Q: What does DFT (LDA) give for Ba6ZrO8 (space group Fm-3m, cubic) (remark: doubtful: it includes the strain energy of another functional's geometry)?
A: The E_f is -3.0 eV/atom.

Q: What does DFT (r2SCAN) give for Ti2Se3 (space group R-3c, rhombohedral)?
A: The E_f is -1.3 eV/atom.

Task: estimate the DFT (LDA) result for Cs2Rb2OAt2 (space group I4/mmm, tetragonal) (remark: doubtful: it includes the strain energy of another functional's geometry).
Answer: E_f -1.4 eV/atom

Task: estimate the TM result for Ba2Ca2Cd2AsPBi2 (space group Cm, monoclinic) (remark: doubtful: it includes the strain energy of another functional's geometry).
Answer: E_f -0.9 eV/atom

Q: What does r2SCAN+rVV10 give for TiNi3Al4 (space group I4/mmm) (remark: doubtful: it includes the strain energy of another functional's geometry)?
A: The E_f is -0.5 eV/atom.

Q: What does BEEF-vdW give for TiCoAl (space group I4mm, tetragonal) (remark: doubtful: it includes the strain energy of another functional's geometry)?
A: The E_f is -0.4 eV/atom.

Task: estimate the r2SCAN+D3(BJ) result for Sb4As2Te3S (space group Cm, monoclinic).
Answer: E_f -0.1 eV/atom

Q: What does DFT (LDA) give for Fe3Al (space group P63/mmc) (remark: doubtful: it includes the strain energy of another functional's geometry)?
A: The E_f is -0.1 eV/atom.
Experiment gives Fe3Al (Fm-3m) a formation enthalpy of -78 kJ/mol (assessed experimental data).

Task: estimate the DFT (LDA) result for MgIn2SeSTe2 (space group P1, triclinic).
Answer: E_f -0.6 eV/atom

Task: estimate the DFT (r2SCAN) result for In2MnTi2S6 (space group C2/m, monoclinic).
Answer: E_f -1.1 eV/atom

Task: estimate the DFT (r2SCAN) result for Sb6TeSe3 (space group Pm).
Answer: E_f -0.1 eV/atom

Q: What does PET-OMAD-S (machine-learned potential) give for Zr8CN2 (space group C2/m, monoclinic)?
A: The E_f is -0.9 eV/atom.

Task: estimate the DFT (PBEsol) result for SnGe2 (space group I41/amd, tetragonal).
Answer: E_f 0.0 eV/atom

Task: estimate the DFT (PBEsol) result for Fe3CoNi3 (space group R3m, rhombohedral).
Answer: E_f 0.0 eV/atom

Q: What does DFT (r2SCAN) give for BaNiSi (space group Cmce, orthorhombic)?
A: The E_f is -0.5 eV/atom.

Task: estimate the rev-vdW-DF2 result for Hf6GaBi2 (space group P-62m, hexagonal) (remark: doubtful: it includes the strain energy of another functional's geometry).
Answer: E_f -0.3 eV/atom

Q: What does DFT (PBEsol) give for Hg4Si3GeS4 (space group Cm, monoclinic)?
A: The E_f is -0.1 eV/atom.

Task: estimate the DFT (PBEsol) result for AgSbS2 (space group Pnma, orthorhombic).
Answer: E_f -0.2 eV/atom
In experiments on AgSbS2 (phase not stated), the formation enthalpy is -103 kJ/mol, or -0.267 eV/atom (298 K, EMF).

Q: What does WC give for Ag12AlGa5 (space group P-62m, hexagonal) (remark: doubtful: it includes the strain energy of another functional's geometry)?
A: The E_f is -0.1 eV/atom.

Q: What does DFT (r2SCAN) give for Cd2Zn6SeS5Te2 (space group Cm, monoclinic)?
A: The E_f is -0.8 eV/atom.

Q: What does DFT (r2SCAN) give for Sr2Pd3ZnAl2Ga2 (space group I212121, orthorhombic)?
A: The E_f is -0.6 eV/atom.

Q: What does DFT (PBEsol) give for Mg2HgSe2Te (space group Cmc21, orthorhombic)?
A: The E_f is -0.8 eV/atom.

Task: estimate the PET-OMat-S+D3(BJ) (machine-learned potential) result for CoIrSb2P2 (space group Pc, monoclinic).
Answer: E_f -0.5 eV/atom

Q: What does BEEF-vdW give for AgCu5 (space group P4/mmm, tetragonal) (remark: doubtful: it includes the strain energy of another functional's geometry)?
A: The E_f is 0.1 eV/atom.